{"formula": "monoclinic Ir2CoY8", "sg": "C2/m, no. 12", "case": "recoil-free γ-ray resonance absorption by iridium-193", "xc": "r2SCAN", "quadrupole splitting (Ir) [mm/s]": -2.05, "field gradient Vzz (Ir) [×10²¹ V/m²]": -12.9, "field gradient's asymmetry (Ir)": 0.41}
{"formula": "tetragonal NpCu2BiO2S2", "sg": "P4mm, no. 99", "xc": "r2SCAN", "volume [Å³ per atom]": 16.0}
{"formula": "triclinic HgPbK2I6", "sg": "P1, no. 1", "xc": "r2SCAN+rVV10", "field gradient Vzz (Hg) [×10²¹ V/m²]": 14.3, "field gradient's asymmetry (Hg)": 0.61, "quadrupole coupling size (Hg) [MHz]": 133, "highest NQR line (Hg) [MHz]": 70.7}
{"formula": "hexagonal Au2RhCa6", "sg": "P-62m, no. 189", "xc": "r2SCAN", "field gradient Vzz (Au) [×10²¹ V/m²]": 1.54, "field gradient's asymmetry (Au)": 0.00, "quadrupole coupling size (Au) [MHz]": 20.4, "highest NQR line (Au) [MHz]": 10.2}
{"formula": "a-Zr-Ta-Cu (33 at.% Ta and 19 at.% Cu, balance Zr)", "xc": "r2SCAN", "remark": "a learned potential made the glass", "Young's modulus [GPa]": 73.913}
{"formula": "tetragonal Cu2AgSbSe4", "sg": "I-42m, no. 121", "xc": "HSE06+SOC", "undoped Seebeck coefficient (300 K) [μV/K]": -358, "undoped Seebeck coefficient (600 K) [μV/K]": -172, "undoped Seebeck coefficient (900 K) [μV/K]": -95}
{"formula": "tetragonal AlMnSi", "sg": "I4mm, no. 107", "case": "Si-site Ga (GaSi), under the most favorable growth conditions for the defect", "xc": "r2SCAN with HSE06 band edges", "formation energy with Fermi level in mid gap [eV]": 0.59}
{"formula": "tetragonal LaCa4Sr", "sg": "P4/mmm, no. 123", "xc": "r2SCAN", "mean Bader charge (Ca) [e]": 0.21, "mean Bader charge (La) [e]": -1.59}
{"formula": "tetragonal Sr4OF6", "sg": "P4_2/nmc, no. 137", "case": "holes in the valence band", "xc": "HSE06+SOC", "remark": "The holes are so heavy that they may hop rather than move in bands, which the calculation assumes", "highest power factor over relaxation time (300 K) [×10¹⁰ W/(m K² s)]": 2.2, "highest power factor over relaxation time (600 K) [×10¹⁰ W/(m K² s)]": 1.2, "highest power factor over relaxation time (900 K) [×10¹⁰ W/(m K² s)]": 0.82}
{"formula": "tetragonal Co2VTi3", "sg": "P4/mmm, no. 123", "xc": "r2SCAN", "universal anisotropy index": 0.26}
{"formula": "triclinic Ti2O9P2", "sg": "P-1, no. 2", "case": "T = 600 K", "xc": "r2SCAN", "lattice thermal conductivity within one 100 nm grain (a) [W/(m K)]": 2.0, "lattice thermal conductivity within one 100 nm grain (b) [W/(m K)]": 1.6, "lattice thermal conductivity within one 100 nm grain (c) [W/(m K)]": 2.1}
{"formula": "orthorhombic RhY3Si3", "sg": "Pnma, no. 62", "xc": "r2SCAN", "net magnetic moment [μB per atom]": 0.00}
{"formula": "trigonal Zn2Pt2YBa", "sg": "P-3m1, no. 164", "xc": "r2SCAN", "field gradient Vzz (Pt) [×10²¹ V/m²]": 17.1, "field gradient's asymmetry (Pt)": 0.00}
{"formula": "ScNi/AlGaN2(000-1) interface", "xc": "r2SCAN", "interface energy [J/m²]": -0.97}
{"formula": "Ba2LaTaO6", "sg": "P21/c", "case": "Ba on La's site, in the growth that favours it most", "xc": "r2SCAN with HSE06 band edges", "remark": "further charges may be stable", "formation energy with Fermi level in mid gap [eV]": -0.26}
{"formula": "cubic RhPSe", "sg": "P2_13, no. 198", "case": "P monovacancy (VP)", "xc": "HSE06", "transition level above valence band (+1/0) [eV]": 0.78, "transition level below conduction band (+1/0) [eV]": 1.07}
{"formula": "trigonal In2NbTi3N2", "sg": "P3m1, no. 156", "xc": "r2SCAN", "remark": "metallic, and in good metals electrons carry most of the heat", "bulk over shear modulus": 1.64, "longitudinal sound speed [km/s]": 6.38, "transverse sound speed [km/s]": 3.70, "mean sound speed [km/s]": 4.11, "Debye temperature [K]": 501, "minimum lattice thermal conductivity [W/(m K)]": 1.3}
{"formula": "monoclinic nitronium tetranitratoaurate", "sg": "P2_1/c, no. 14", "case": "recoil-free γ-ray resonance absorption by gold-197", "xc": "r2SCAN+rVV10", "quadrupole splitting (Au) [mm/s]": 0.81, "field gradient Vzz (Au) [×10²¹ V/m²]": 6.96, "field gradient's asymmetry (Au)": 0.77}
{"formula": "γ2′-CdAu", "xc": "r2SCAN", "field gradient Vzz (Au) [×10²¹ V/m²]": 1.56, "field gradient's asymmetry (Au)": 0.88, "quadrupole coupling size (Au) [MHz]": 20.7, "highest NQR line (Au) [MHz]": 11.6}
{"formula": "orthorhombic Zn2Pt2La3Ge4", "sg": "Immm, no. 71", "case": "neutral Ge monovacancy (VGe), Wyckoff position 4j (0.5, 0, 0.19), Ge-rich limit", "xc": "r2SCAN", "remark": "ends as Zn on Ge's site, 5.0 Å from a vacancy of Zn", "formation energy [eV]": 1.81}
{"formula": "Ti2Ni9Zn", "sg": "P4/mmm", "xc": "r2SCAN+SOC", "orbital moments (spins along c, Ti) [μB]": -0.002, "orbital moments (spins along a, Ti) [μB]": -0.001}
{"formula": "Sc2Fe2Co15", "sg": "R-3m", "xc": "r2SCAN+SOC", "magnetic anisotropy constant [MJ/m³]": 1.03, "magnetic anisotropy energy [meV per magnetic atom]": 0.087, "magnetic anisotropy field [T]": 1.7, "magnetic hardness parameter": 0.75, "bound on the energy product [kJ/m³]": 459}
{"formula": "Mn3In2O8", "sg": "P-1", "xc": "r2SCAN+U", "volume [Å³ per atom]": 11.4}
{"formula": "cubic AlMoFe2", "sg": "Fm-3m, no. 225", "xc": "r2SCAN+SOC", "magnetic anisotropy constant [MJ/m³]": -0.034, "magnetic anisotropy energy [meV per magnetic atom]": -0.0056}
{"formula": "triclinic Au2PtF8", "sg": "P-1, no. 2", "xc": "r2SCAN+rVV10", "field gradient Vzz (Au) [×10²¹ V/m²]": -36.5, "field gradient's asymmetry (Au)": 0.15, "quadrupole coupling size (Au) [MHz]": 483, "highest NQR line (Au) [MHz]": 243}
{"formula": "NdMnSi", "sg": "P4/nmm", "xc": "r2SCAN", "band centre from the Fermi level (filled shells, Nd 5d) [eV]": -1.91}
{"formula": "Cu2ZnGeSe4", "sg": "I-4", "case": "on the r2SCAN structure", "expt.": "band gap 1.38 eV (powder, diffuse reflectance)", "xc": "G0W0 from r2SCAN, plus r2SCAN's shift by spin-orbit coupling", "computed least direct gap [eV]": 0.88}
{"formula": "monoclinic VTiMnSe4", "sg": "Cm, no. 8", "xc": "r2SCAN", "rms displacement at 298 K (Mn, a) [Å]": 0.100, "rms displacement at 298 K (Mn, b) [Å]": 0.113, "rms displacement at 298 K (Mn, c) [Å]": 0.110, "rms displacement at 298 K (Ti, a) [Å]": 0.088, "rms displacement at 298 K (Ti, b) [Å]": 0.089, "rms displacement at 298 K (Ti, c) [Å]": 0.085}
{"formula": "P-4m2 InGaAs2(100) [zincblende (110)] on C2/m BiSe2(100)", "xc": "r2SCAN+rVV10 with HSE06 band edges", "valence offset (film less substrate) [eV]": 0.06, "conduction offset (film less substrate) [eV]": -0.09}
{"formula": "largely disordered LuTi on amorphous Al2O3 with 2 O/nm² between them", "xc": "r2SCAN", "remark": "a learned potential made the glass", "work function of the parted electrode [eV]": 3.277, "unrelaxed work of separation [J/m²]": 4.534}
{"formula": "monoclinic VKP2S7", "sg": "C2, no. 5", "xc": "r2SCAN", "rms displacement along one axis at 298 K (K) [Å]": 0.266, "rms displacement along one axis at 298 K (V) [Å]": 0.121, "rms displacement along one axis at 298 K (P) [Å]": 0.117, "rms displacement along one axis at 298 K (S) [Å]": 0.145}
{"formula": "Sr4BiO6", "sg": "R-3c", "xc": "r2SCAN", "volume [Å³ per atom]": 16.5}